Calculations on a 2D sheet of Mo3 S1 Se5 with PBEsol yield a calculated band gap of 1.60 eV.
Calculations on PbSiC2 (P63mc) with PBE yield an atomic volume of 14.3 Å³ per atom.
With PBE, we obtain for B6 Co1 V9 (I4/m, tetragonal) a unit cell dimension a of 5.539 Å and a unit-cell edge length c of 10.51 Å.
With r2SCAN+rVV10, we obtain for iron selenide (P4/nmm, tetragonal) (remark: doubtful) an atomic volume of 18.2 Å³ per atom. When it is measured, the volume is 19.65 Å³/atom (293 K, diffraction).
With PBE, we obtain for indium disilicate (C2/m, monoclinic) an electron effective mass m* of 0.35 mₑ.
With GFN1-xTB (tight binding), we obtain for Mo3 Re1 S8 (Imm2, orthorhombic) (+2% equibiaxial strain in (001), other strain components zero) (remark: doubtful: it relaxed to a cell whose proportions differ from the given one's by over 8%) a DOS near EF (about ±0.4 eV) of 0.225 states/eV per atom, a ΔE vs. the undeformed cell of 4.880 meV per atom and a direction-averaged in-plane stress σip (positive for tension) of 2.068 GPa.
With PBE+D3(BJ), we obtain for WMoS4 (P-6m2) (+2.25% biaxial strain in the (0001) plane, other dimensions held) an average nearest-neighbour interatomic distance of 2.420 Å, a shortest bond length from W to its first coordination sphere of 2.423 Å and a longest center-to-vertex distance in the W coordination polyhedron of 2.423 Å.
With PBE, we obtain for Mn3 Si1 Zr2 (Ama2, orthorhombic) a calculated E_CBM − E_VBM over the mesh k-points only (may exceed the true Eg, taken as 0 if below 0.1 eV) of 0.00 eV.
With LDA, we obtain for silicon carbide (P6̄m2, hexagonal) an atomic volume of 13.1 Å³ per atom. As measured, SiC (R3m) has a volume of 10.35 Å³/atom (diffraction).
Calculations on copper gallium sulfide (P3m1, trigonal) with MACE-MPA-0 (machine-learned potential) yield a formation energy per atom of -0.51 eV per atom.
With PBE, we obtain for ordered Al₀.₇₅In₀.₂₅ (Pm3̄m, cubic) an atomic volume of 19.2 Å³ per atom.
With PBEsol, we obtain for Ge2 La1 Pd2 (I4/mmm, tetragonal) an atomic volume of 19.0 Å³ per atom.